DFT results

KIO4 (I41/a); r2SCAN; volume 17.2 Å³/atom; vs measured: volume 17.49 Å³/atom (diffraction)
ScNbNi2P16 (P312, no. 149); r2SCAN; volume 15.8 Å³/atom